Simulation summary

Compound & Space group & Method & C33 [GPa] & C44 [GPa] & C66 [GPa] & experiment \\
\hline
Li2B4O7 & I41cd & DFT-PBE & 39.7 & 53.5 & 54.3 & C33 54.7 GPa (single crystal, 298 K, plate resonance), C44 55 GPa (single crystal), C66 47.4 GPa \\
cubic Bi$_{12}$SiO$_{20}$ (bismuth silicon oxide) & I23 & SCAN & 136 & 26.9 & 26.9 & C44 24.7 GPa (cubic, single crystal, 298 K) \\
alpha-yttrium & - & B3LYP & 67.3 & 24.1 & 27.0 & C33 76.9 GPa (hexagonal, single crystal, 298 K, adiabatic), C44 24.31 GPa (hcp, single crystal, 300 K, adiabatic), C66 24.7 GPa (hcp, 300 K) \\
fcc nickel & - & PBE+D3 & 307 & 149 & 149 & C44 124.7 GPa (fcc) \\
A15 trivanadium silicide & - & rVV10 & 257 & 68.0 & 68.0 & C44 76.6 GPa (4.2 K) \\
L12 trinickel aluminide & - & RPBE & 229 & 124 & 124 & C44 125 GPa (quoted from Yoo) \\
PdCrO$_{2}$ delafossite & - & hybrid DFT (HSE06) & 571 & 52.9 & 83.0 & - \\
tetragonal AGS & - & r2SCANh & 80.5 & 24.8 & 33.2 & C33 75.8 GPa (chalcopyrite, Brillouin scattering), C44 24.1 GPa (chalcopyrite, Brillouin scattering), C66 30.8 GPa (chalcopyrite, Brillouin scattering) \\
cubic Laves phase lanthanum dialuminide & - & DFT-PBEsol & 147 & 42.5 & 42.5 & - \\
B1 rubidium chloride & - & BLYP & 27.8 & 5.5 & 5.5 & C44 4.7 GPa (cubic, 298 K) \\
rock-salt lithium bromide & - & BEEF-vdW & 43.8 & 20.4 & 20.4 & C44 19.1 GPa (single crystal, 298 K) \\
cubic CsPbCl3 & Pm-3m & r2SCAN+rVV10 & 63.1 & 5.4 & 5.4 & C44 5.04 GPa (by ultrasound) \\
B2 TmZn & - & LAK & 106 & 57.7 & 57.7 & C44 52.2 GPa (300 K) \\
Ti3GeC2 & P63/mmc & DFT (LDA) & 365 & 153 & 145 & - \\
eskolaite (chromic oxide) & - & r2SCANh & 372 & 163 & 114 & C33 362 GPa (eskolaite, 298 K), C44 159 GPa (single crystal) \\
β-gallia & C2/m & AM05 & 324 & 49.4 & 92.2 & - \\
ReB4 & P63/mmc & vdW-DF2 & 914 & 131 & 211 & - \\
zinc-blende mercuric selenide & - & revPBE+D3 & 55.8 & 17.7 & 17.7 & C44 22 GPa (at 300 K, by pulse-echo sound-velocity measurements) \\
AlB2-type ZrB2 & P6/mmm & revPBE & 419 & 243 & 247 & C33 436 GPa (hexagonal), C44 248 GPa (hexagonal), C66 255.4 GPa (single crystal, 300 K, rectangular parallelepiped resonance) \\
zircon-type LuPO4 & I41/amd & r2SCANh & 406 & 87.9 & 24.1 & C33 382 GPa (Brillouin scattering), C44 84.6 GPa (Brillouin scattering), C66 21.7 GPa (Brillouin scattering) \\
bcc vanadium & - & BLYP & 244 & 2.9 & 2.9 & C44 42.6 GPa (single crystal) \\
Ni3V2O8 & Cmce & BLYP & 203 & 59.4 & 53.4 & - \\
palladium cobaltate delafossite & - & PBE+D3 & 540 & 57.8 & 98.3 & - \\
GdB6 & Pm-3m & B3LYP & 470 & 56.3 & 56.3 & C44 42 GPa (single crystal, 200 K, ultrasonic) \\